First-principles data

When Y6Ni2Sb [Immm] is calculated with DFT (r2SCAN), the mean atomic volume is 25.9 A^3/atom.

We ran DFT (r2SCAN) on orthorhombic Mg$_{3}$Ni$_{2}$In$_{7}$ [Cmmm] and found that its mean atomic volume is 21.4 A^3/atom.

When cubic La$_{3}$Ni$_{6}$Zn$_{2}$ [Im$\bar{3}$m] is calculated with DFT (r2SCAN), the mean atomic volume is 17.0 A^3/atom.

When monoclinic Ca$_{8}$Cu$_{2}$Al [C2/m] is calculated with DFT (r2SCAN), the mean atomic volume is 31.5 A^3/atom.

When triclinic C$_{12}$H$_{16}$N$_{6}$O$_{10}$ [P$\bar{1}$] is calculated with r2SCAN+rVV10, the mean atomic volume is 8.3 A^3/atom. As measured, it has a volume of 8.83 Å³/atom (293 K, diffraction).

When monoclinic AgBiSnS$_{3}$ [P2$_{1}$/m] is calculated with r2SCAN+rVV10, the mean atomic volume is 24.3 A^3/atom.

When rhombohedral MgAl$_{2}$SnO$_{6}$ [R3] is calculated with DFT (r2SCAN), the mean atomic volume is 9.7 A^3/atom.

When monoclinic HgC$_{4}$N$_{2}$H$_{4}$Cl$_{2}$ [C2/m] is calculated with r2SCAN+rVV10, the mean atomic volume is 12.8 A^3/atom. When HgC4N2H4Cl2 (C2/m) is measured, the volume is 13.67 Å³/atom (293 K, diffraction).